formula, symmetry, system, method, remark, result, observed
Ag3Sn, P63/mmc, -0.8% biaxial strain in the (10-10) plane, DFT-PBEsol, -, cell volume per atom 18.1 A^3/atom, unstrained Ag3Sn (Pmmn): volume 18.49 Å³/atom (diffraction)
YbCo2Ga2, I4/mmm, -1% biaxial strain in the (001) plane, DFT (LDA), -, mean density of states in a window of roughly ±0.2 eV centred on E_F 0.591 states/eV per atom; strain energy 0.507 meV/atom; ⟨σ_∥⟩ (tension positive) -0.398 GPa, -
ruthenium telluride Ru3Te2, "R32, rhombohedral", -, DFT-PBEsol, -, cell volume per atom 19.1 A^3/atom, -
YTeF, P4/nmm, -, DFT-HSE06, -, computed bandgap energy 1.05 eV, -
MnAu6Cd, C2/m, -, MACE-MPA-0 (machine-learned potential), -, cell volume per atom 18.0 A^3/atom, -
Mo2Cr3C2, C2/m, -1.2% uniaxial strain along [100], DFT-r2SCAN, -, cell volume per atom 10.4 A^3/atom, -
AgHF2 (silver bifluoride), "P63/mmc, hexagonal", +1.6% isotropic strain within the (0001) plane, MS1, doubtful, hole eff. mass (directional harmonic avg.) 5.116 m₀, -
VCrP, P-31m, -, SevenNet-l3i5 (machine-learned potential), doubtful: it relaxed to a cell whose proportions differ from the given one's by over 8%, lowest zone-center optical phonon frequency (negative if imaginary) 52.09 cm⁻¹, -